Q: What does GGA-PBEsol give for NpCo2Si2 (No. 139) (remark: not the ground state)?
A: The mean atomic volume is 14.1 Å3/atom.

Q: What does non-SCC DFTB (tight binding) give for high quartz (SiO2) (under uniaxial strain of -0.8% in the [0001] direction)?
A: The mean atomic volume is 13.0 Å3/atom.
In the lab, unstrained SiO2 (P6222) shows a volume of 13.23 Å³/atom (diffraction).

Task: estimate the MACE-MPA-0 (machine-learned potential) result for ZrCo2P2 (I4/mmm).
Answer: mean atomic volume 12.7 Å3/atom

Task: estimate the r2SCAN meta-GGA result for AgCdGaTe3 (No. 8) (Cm-type order, 57% pairs of dissimilar atoms).
Answer: mean atomic volume 32.2 Å3/atom

Task: estimate the HSE06 hybrid DFT result for Hf5C4N (No. 166).
Answer: mean atomic volume 12.3 Å3/atom

Task: estimate the r2SCAN meta-GGA result for Sr3Bi2 (No. 164).
Answer: mean atomic volume 40.9 Å3/atom

Q: What does SOGGA11 give for Mg3Sn3Se2Te4 (No. 12)?
A: The mean atomic volume is 26.8 Å3/atom.

Q: What does r²SCAN+rVV10 give for CuSn (No. 139)?
A: The mean atomic volume is 18.9 Å3/atom.
In the lab, CuSn (P63/mmc) shows a volume of 19.33 Å³/atom (diffraction).

Task: estimate the HSE06 hybrid DFT result for K2BaSnI6 (No. 146) (P = 1 GPa).
Answer: mean atomic volume 46.5 Å3/atom

Q: What does r2SCAN meta-GGA give for Al7P6Sb (Cm) (-0.75% uniaxial strain along [010])?
A: The mean atomic volume is 21.5 Å3/atom.

Q: What does GGA-PBEsol give for Mo2W2PdPt7 (No. 25) (-1.5% (001) biaxial strain)?
A: The mean atomic volume is 14.6 Å3/atom.

Q: What does r2SCAN meta-GGA give for Mg4Co8Al3Si (No. 221)?
A: The mean atomic volume is 11.9 Å3/atom.

Q: What does PET-MAD-S 1.6 (machine-learned potential) give for Rh2Pd3 (R-3m) (at 4 GPa)?
A: The mean atomic volume is 14.2 Å3/atom.

Task: estimate the r2SCAN meta-GGA result for TaV2MoO6 (No. 146) (-0.8% (0001) biaxial strain) (remark: doubtful).
Answer: mean atomic volume 10.6 Å3/atom

Q: What does optPBE-vdW give for FeInF6 (R-3m) (remark: not the ground state)?
A: The mean atomic volume is 11.6 Å3/atom.

Q: What does SevenNet-l3i5 (machine-learned potential) give for Sn4O5 (C2/m)?
A: The mean atomic volume is 16.2 Å3/atom.

Q: What does MACE-MPA-0 (machine-learned potential) give for PtRuCu2Al6 (No. 156)?
A: The mean atomic volume is 15.5 Å3/atom.

Q: What does GGA-PBEsol give for BaVMnP2 (No. 119) (-0.75% (001) biaxial strain) (remark: doubtful)?
A: The mean atomic volume is 18.5 Å3/atom.

Task: estimate the r2SCAN meta-GGA result for ordered Cd0.5Hg0.5Se0.25Te0.75 (No. 166).
Answer: mean atomic volume 27.2 Å3/atom

Task: estimate the HSE06 hybrid DFT result for MoCo3B2 (No. 191) (remark: doubtful: a missing or small moment may come from starting with too little spin, or none).
Answer: mean atomic volume 9.3 Å3/atom

Q: What does MACE-MPA-0+D3(BJ) (machine-learned potential) give for C4H12Br4FeAs (No. 216)?
A: The mean atomic volume is 15.6 Å3/atom.

Q: What does GGA-PBEsol give for CuO (R3m) (+2.4% biaxial strain in the (0001) plane)?
A: The mean atomic volume is 11.3 Å3/atom.
Experiment gives unstrained CuO (C2/c) a volume of 10.13 Å³/atom (diffraction).

Task: estimate the MACE-MPA-0 (machine-learned potential) result for Ti2HfVN4 (No. 160) (-1.5% (0001) biaxial strain).
Answer: mean atomic volume 9.8 Å3/atom

Q: What does MACE-MPA-0 (machine-learned potential) give for Ti3IrCu2Al3 (P-62m) (at 12 GPa)?
A: The mean atomic volume is 14.1 Å3/atom.